Computed values

Crystal; Space group; Method; Birefringence; Refractive index; observed
otavite (CdCO₃); #167; HSE06, of the electrons alone, at long wavelengths; 0.198; 1.723; refractive index = 1.83 (at 589 nm, in the basal plane, tabulated mineral optical data)
LiF₂; #12; r2SCAN, of the electrons alone, at long wavelengths; 0.538; 1.510; -
BaSrNBr; #166; r2SCAN, of the electrons alone, at long wavelengths; 0.089; 2.201; -
Cs2SnF6; P-3m1; HSE06, of the electrons alone, at long wavelengths; 0.019; 1.450; -
CsBa2I4Cl; I4/mcm; r2SCAN, of the electrons alone; 0.014; 1.885; -
Ba2CaB6O12; R-3; HSE06, of the electrons alone, at long wavelengths; 0.121; 1.619; -
tetragonal PbTiO3; P4mm; r2SCAN, of the electrons alone, at long wavelengths; 0.084; 2.520; refractive index = 2.668 (ceramic, at 633 nm)
KNaLuF₅; #2; r2SCAN, of the electrons alone, at long wavelengths; 0.022; 1.438; -
TaO₂I; #63; r2SCAN, of the electrons alone; 0.203; 2.483; -
K₂PdSe₂; #71; r2SCAN, of the electrons alone, at long wavelengths; 1.091; 2.433; -
NaNbBr₃Cl₅; #1; r2SCAN, of the electrons alone; 0.461; 2.010; -
Ca(ClO₂)₂; #12; r2SCAN, of the electrons alone; 0.294; 1.657; -